Computed values

crystal	space group	system	theory	result	measured
MoS$_3$SeTi	P3m1	uniaxial strain ∥ [11$\bar{2}$0]: -1%	PBE+D3(BJ)	lattice constant a 3.248 Å; lattice constant c 12.09 Å; density 4.825 g/cm³; mean distance to the nearest neighbour 2.423 Å; shortest distance from Se to its first shell of neighbours 2.542 Å; longest distance from Se to its first shell of neighbours 2.546 Å	-
CaMgCl4	C2/m	-1% uniaxial strain along [010]	PBE+D3(BJ)	lattice constant a 13.37 Å; lattice constant b 3.798 Å; lattice constant c 6.721 Å; density 2.307 g/cm³; mean distance to the nearest neighbour 2.551 Å; shortest distance from Cl to its first shell of neighbours 2.501 Å	-
W3Mo5	C2/m	-	PBEsol	lattice constant a 10.42 Å; lattice constant b 8.870 Å; lattice constant c 2.713 Å; density 13.86 g/cm³; mean distance to the nearest neighbour 2.713 Å; β of the conventional cell 99.92 °	-
body-centered tetragonal Sn	I4/mmm	-	r2SCAN	lattice constant a 4.026 Å; lattice constant c 3.346 Å; density 7.267 g/cm³; mean distance to the nearest neighbour 3.302 Å	a = 3.182, c = 5.831 Å (diffraction); Sn (β (white, body-centred tetragonal), I41/amd): density = 7.29 g/cm³
LaRu$_3$Si$_2$	P6/mmm	+3% equibiaxial strain in (0001)	PBEsol	lattice constant a 5.778 Å; density 8.363 g/cm³; mean distance to the nearest neighbour 2.547 Å; shortest distance from Ru to its first shell of neighbours 2.390 Å; longest distance from Ru to its first shell of neighbours 2.390 Å; strain normal to the (0001) plane -4.750 %	unstrained LaRu3Si2 (P6/mmm): a = 5.676, c = 3.558 Å (powder XRD at room temperature)
Bi$_2$GeSb$_2$Te$_7$	P$\bar{3}$m1	-	rev-vdW-DF2	lattice constant a 4.345 Å; lattice constant c 23.83 Å; density 6.935 g/cm³; mean distance to the nearest neighbour 3.060 Å	-
ordered PtGe$_{0.125}$Si$_{0.875}$	Pm	-	PBEsol	lattice constant a 5.937 Å; lattice constant b 3.615 Å; lattice constant c 11.23 Å; density 12.61 g/cm³; mean distance to the nearest neighbour 2.425 Å; β of the conventional cell 90.10 °	-
N$_6$Nb$_5$Ta	P$\bar{6}$m2	-	PBE	lattice constant a 2.981 Å; lattice constant c 16.72 Å; density 9.416 g/cm³; mean distance to the nearest neighbour 2.212 Å	-
In3GaAl2Sb6	Cm	-1.2% uniaxial strain along [100]	PBEsol	lattice constant a 14.68 Å; lattice constant b 4.493 Å; lattice constant c 12.68 Å; density 5.251 g/cm³; mean distance to the nearest neighbour 2.692 Å; shortest distance from In to its first shell of neighbours 2.776 Å	-
CoNiSi4	P4/mmm	-1.5% biaxial strain in the (001) plane	PBEsol	lattice constant a 3.718 Å; lattice constant c 5.423 Å; density 5.095 g/cm³; mean distance to the nearest neighbour 2.291 Å; shortest distance from Co to its first shell of neighbours 2.286 Å; longest distance from Co to its first shell of neighbours 2.286 Å	-
ordered W$_{0.5}$Mo$_{0.5}$Te$_2$	P$\bar{6}$m2	-	PBE+D3(BJ)	lattice constant a 3.497 Å; lattice constant c 13.71 Å; density 9.037 g/cm³; mean distance to the nearest neighbour 2.720 Å	-
Ga$_2$GeS$_4$	R$\bar{3}$m	4 GPa	rev-vdW-DF2	lattice constant a 3.570 Å; lattice constant c 34.02 Å; density 4.516 g/cm³; mean distance to the nearest neighbour 2.448 Å; shortest distance from S to its first shell of neighbours 2.346 Å; longest distance from S to its first shell of neighbours 2.655 Å	-
In2PN	P-4m2	-	PBE	lattice constant a 3.896 Å; lattice constant c 5.491 Å; density 5.473 g/cm³; mean distance to the nearest neighbour 2.326 Å	-
MgLa2TiO6	P21/c	at 9 GPa	PBE	lattice constant a 5.509 Å; lattice constant b 5.523 Å; lattice constant c 9.529 Å; density 6.255 g/cm³; mean distance to the nearest neighbour 2.044 Å; shortest distance from O to its first shell of neighbours 1.947 Å	MgLa2TiO6 (P21/c): a = 5.564 Å (powder XRD, on the paper's own axes)
Ge4SSe3	Pm	-2% biaxial strain in the (001) plane	rev-vdW-DF2	lattice constant a 4.285 Å; lattice constant b 3.765 Å; lattice constant c 11.00 Å; density 5.234 g/cm³; mean distance to the nearest neighbour 2.533 Å; shortest distance from Ge to its first shell of neighbours 2.440 Å	-
In5AlP6	Pm	+1% biaxial strain in the (001) plane	PBE	lattice constant a 7.271 Å; lattice constant b 4.200 Å; lattice constant c 10.13 Å; density 4.224 g/cm³; mean distance to the nearest neighbour 2.521 Å; shortest distance from In to its first shell of neighbours 2.563 Å	-
ordered Zr$_{0.25}$Ti$_{0.75}$N	Pm$\bar{3}$m	-	PBEsol	lattice constant a 4.316 Å; density 6.006 g/cm³; mean distance to the nearest neighbour 2.158 Å; shortest distance from Ti to its first shell of neighbours 2.158 Å; longest distance from Ti to its first shell of neighbours 2.158 Å	-
Co$_2$Mn	P$\bar{3}$m1	-	PBEsol	lattice constant a 2.422 Å; lattice constant c 5.957 Å; density 9.480 g/cm³; mean distance to the nearest neighbour 2.409 Å; shortest distance from Co to its first shell of neighbours 2.409 Å; longest distance from Co to its first shell of neighbours 2.469 Å	-
FeNaO$_8$Sn$_3$	Cm	-	PBE+U	lattice constant a 14.87 Å; lattice constant b 3.198 Å; lattice constant c 10.32 Å; β of the conventional cell 132.8 °	-
HgZn5Se6	Pm	-1% biaxial strain in the (001) plane	r2SCAN	lattice constant a 6.977 Å; lattice constant b 4.018 Å; lattice constant c 10.04 Å; density 5.905 g/cm³; mean distance to the nearest neighbour 2.458 Å; shortest distance from Hg to its first shell of neighbours 2.621 Å	-
GeHfMn	P$\bar{6}$2m	uniaxial strain ∥ [0001]: +0.75%	PBEsol	lattice constant a 6.516 Å; lattice constant c 3.795 Å; density 10.93 g/cm³; mean distance to the nearest neighbour 2.560 Å; shortest distance from Mn to its first shell of neighbours 2.453 Å; longest distance from Mn to its first shell of neighbours 3.029 Å	unstrained GeHfMn (P-62m): a = 6.699, c = 3.803 Å
GdKSeTe	R3m	+2.25% equibiaxial strain in (0001)	PBE	lattice constant a 4.494 Å; lattice constant c 23.55 Å; density 4.872 g/cm³; mean distance to the nearest neighbour 3.129 Å; shortest distance from Gd to its first shell of neighbours 2.974 Å; longest distance from Gd to its first shell of neighbours 3.143 Å	-
C$_2$SiZr	Cm	3 GPa	PBE	lattice constant a 27.06 Å; lattice constant b 3.230 Å; lattice constant c 5.528 Å; density 4.927 g/cm³; mean distance to the nearest neighbour 1.986 Å; shortest distance from Si to its first shell of neighbours 1.798 Å	-
NbSe$_3$TeW	P3m1	+2% equibiaxial strain in (0001)	rev-vdW-DF2	lattice constant a 3.505 Å; lattice constant c 12.99 Å; density 7.705 g/cm³; mean distance to the nearest neighbour 2.624 Å; shortest distance from W to its first shell of neighbours 2.572 Å; longest distance from W to its first shell of neighbours 2.744 Å	-